Calculated properties

At the r2SCAN meta-GGA level, CdO (Fm-3m) (+0.8% biaxial strain in the (001) plane) (remark: without LO-TO splitting) shows a highest optical phonon frequency at Γ of 287 cm⁻¹. As measured, unstrained CdO (rocksalt, Fm-3m) has a highest zone-centre phonon of 262 cm⁻¹ (infrared measurements). According to DFT (PBEsol), Mg2Zn3STe4 (R3m) (+1.5% biaxial strain in the (11-20) plane) (remark: without LO-TO splitting) has a highest optical phonon frequency at Γ of 344 cm⁻¹. At the PET-MAD-S 1.6 (machine-learned potential) level, NbW3Ti2C3 (P3m1) (remark: without LO-TO splitting) shows a highest optical phonon frequency at Γ of 659 cm⁻¹. At the r2SCAN meta-GGA level, EuLaPd2Sb2 (P-3m1) (remark: without LO-TO splitting) shows a highest optical phonon frequency at Γ of 192 cm⁻¹. At the r2SCAN meta-GGA level, gamma-CsPbI<sub>3</sub> (Pnma) (+1% biaxial strain in the (001) plane, other dimensions held) (remark: without LO-TO splitting) shows a highest optical phonon frequency at Γ of 114 cm⁻¹. According to r2SCAN meta-GGA, ScCu<sub>3</sub>In<sub>2</sub>O<sub>6</sub> (P-3m1) (remark: without LO-TO splitting) has a highest optical phonon frequency at Γ of 736 cm⁻¹. At the r2SCAN meta-GGA level, WTaTiC<sub>3</sub> (P-6) (remark: without LO-TO splitting) shows a highest optical phonon frequency at Γ of 677 cm⁻¹. At the r2SCAN meta-GGA level, Ba<sub>2</sub>YAg<sub>5</sub>S<sub>6</sub> (C2/m) (+1% biaxial strain in the (010) plane, other dimensions held) (remark: without LO-TO splitting) shows a highest optical phonon frequency at Γ of 317 cm⁻¹. At the DFT (PBEsol) level, CaCu<sub>4</sub>As<sub>2</sub> (R-3m) (+2.25% shear strain between [0001] and [1-100]) (remark: without LO-TO splitting) shows a highest optical phonon frequency at Γ of 227 cm⁻¹. At the r2SCAN meta-GGA level, Mg<sub>3</sub>RhGa<sub>2</sub> (Immm) (remark: without LO-TO splitting) shows a highest optical phonon frequency at Γ of 296 cm⁻¹. At the DFT (PBEsol) level, Ag<sub>2</sub>ScF<sub>5</sub> (Immm) (at 3 GPa) (remark: without LO-TO splitting) shows a highest optical phonon frequency at Γ of 533 cm⁻¹. At the r2SCAN meta-GGA level, RbLi2SbBr6 (R-3) ((0001) plane strained biaxially by +1.6%) (remark: without LO-TO splitting) shows a highest optical phonon frequency at Γ of 251 cm⁻¹. At the PET-OMat-S+D3(BJ) (machine-learned potential) level, Al<sub>2</sub>PAs (R3m) (remark: without LO-TO splitting) shows a highest optical phonon frequency at Γ of 425 cm⁻¹. At the HSE06 hybrid DFT level, Li<sub>3</sub>PSSe<sub>3</sub> (Cm) (remark: without LO-TO splitting) shows a highest optical phonon frequency at Γ of 528 cm⁻¹. At the DFT-LDA level, NaK2I3 (I4/mmm) (remark: without LO-TO splitting) shows a highest optical phonon frequency at Γ of 150 cm⁻¹. At the DFT (PBEsol) level, WTiV2C4 (Pmm2) (remark: without LO-TO splitting) shows a highest optical phonon frequency at Γ of 650 cm⁻¹.